Calculated properties

Bi_Te in MoSeTe (P-6m2) (1 in 8) was studied in rev-vdW-DF2, where its a equals 3.405 angstrom, its c-axis lattice parameter equals 13.66 angstrom, its mean dopant–neighbour distance over the 3 closest atoms equals 2.873 angstrom and its atomic volume change ΔΩ/Ω0 equals 0.351 %.

Within DFT-LDA, the (010) face of AlBNAs (Cm) (5.3 Å film) is found to have a CBM depth below vacuum of 4.15 eV.

Within DFT-LDA, α-PbO (P4/nmm) is found to have a calculated E_gap of 1.25 eV. As measured, it has a band gap of 1.9 eV (tetragonal, indirect).

The (0001) surface of α-quartz SiO2 (P3121) (5.5 Å film) was studied in DFT (PBE), where its surface energy γ equals 2.16 J m-2. As measured, SiO2 (quartz, P3121) has a mean surface energy of 0.78 J/m² (powder).

Mn substituting for Al (site 2 of 2) in BiRuAl2O6 (R3) (12.5% Mn) was studied in DFT (PBEsol), where its a equals 5.197 angstrom, its c-axis lattice parameter equals 13.43 angstrom, its mean dopant–neighbour distance over the 6 closest atoms equals 1.976 angstrom and its atomic volume change ΔΩ/Ω0 equals 0.272 %.

Within HSE06@PBE, the (001) face of GeSi2 (C2/m) (22.5 Å film, hydrogen-capped) is found to have a calculated E_gap of 1.17 eV.

As_Ga⁰ (site 3 of 3) in ordered Ga0.5Al0.5As (Cm) (36-atom cell) was studied in r2SCAN meta-GGA, where its mean radial displacement of the defect's first coordination shell (positive outward) equals 0.135 angstrom and its largest displacement of a host atom equals 0.144 angstrom.

A 2D slab of Ga3TeSe2 was studied in PET-OMAD-S+D3(BJ) (machine-learned potential) (remark: doubtful: the cell and its end members may not have kept one structure), where its mixing energy relative to isostructural GaSe and GaTe sheets equals 5.020 meV/atom.

V_Te⁰ (next to 4 Bi and 2 Sb) in a sheet of BiSbSe2Te (20-atom cell, from the pure elements) was studied in DFT (PBEsol), where its E_f equals 1.73 eV.

The (11-20) face of CoPd (R-3m) (8.0 Å film) was studied in PET-OMat-S (machine-learned potential), where its surface energy γ equals 1.68 J m-2.

The (100) surface of CdZn2S3 (I-4m2) (7.9 Å film) was studied in PET-MAD-S 1.6+D3(BJ) (machine-learned potential), where its surface energy γ equals 0.64 J m-2.

The (11-20) face of GeSiCSn (P3m1) (7.4 Å film) was studied in DFT (PBEsol), where its surface energy γ equals 0.90 J m-2.

Within DFT (PBE), the (110) face of Pb3Se2Te (I4/mmm) (6.2 Å film) is found to have a calculated E_gap of 0.95 eV.

A (010) slab of TiPtSi2 (about 13 Å thick (on the ordered crystal's own axes), with Pd for the outermost Pt) was studied in DFT (PBE), where its average DOS within approximately ±0.2 eV of the Fermi level equals 0.507 states/eV per atom.

Within WC, the (0001) face of A-type Lu2O3 (11.4 Å film) is found to have an ionisation energy of 6.43 eV.

Within DFT (PBE), ordered Al0.5InGa0.5O3 (R3) is found to have a mean atomic volume of 11.4 Å3/atom.

ordered Cd0.75Zn0.25Se0.5Te0.5 (Cm) was studied in Stillinger-Weber (force field), where its min. optical phonon freq. at Γ (imag. as negative) equals 59.62 cm^-1.

The (110) face of CuSn4 (Ccce) (11.1 Å film) was studied in DFT-LDA (remark: doubtful: it includes the strain energy of another functional's geometry), where its surface energy γ equals 0.63 J m-2.

Within PET-OMat-S (machine-learned potential), SrHfBi6 (P4/mmm) is found to have a mean atomic volume of 30.6 Å3/atom.

Within r2SCAN meta-GGA, rhombohedral AgSbTe2 is found to have an a of 4.335 angstrom and a c-axis lattice parameter of 20.87 angstrom. Experiment gives it a = 4.295, c = 21.073 Å (neutron powder diffraction).

Within HSE06 hybrid DFT, v_Cd⁰ in β-H2CdO2 (30-atom cell) is found to have a calculated max. energy gap near EF of 2.539 eV, a calculated electronic gap between occupied and empty levels of 0.466 eV, a total spin moment per cell of 2 Bohr magnetons and a largest on-site spin moment of 0.274 Bohr magnetons. Measurements on H2CdO2 (P-3m1) find a band gap of 4.45 eV (nanostructure, 40 nm, optical absorption).

The (110) face of ordered Zn0.5Cd0.5O (P4/mmm) (4.6 Å film) was studied in DFT (PBE), where its surface energy γ equals 0.43 J m-2.

Within PBE+D3, a neutral As vacancy (site 2 of 5) in GaAl4As5 (Cm) (30-atom cell) (remark: doubtful: the moment doesn't fit the electron count, so bands are partly filled on this k-mesh) is found to have a total spin moment per cell of 0.777 Bohr magnetons and a largest on-site spin moment of 0.199 Bohr magnetons.

In substituting for Sn in Hf2CSn MAX phase (P63/mmc) (1 in 8) was studied in r2SCAN meta-GGA, where its average DOS within approximately ±0.4 eV of the Fermi level equals 0.318 states/eV per atom.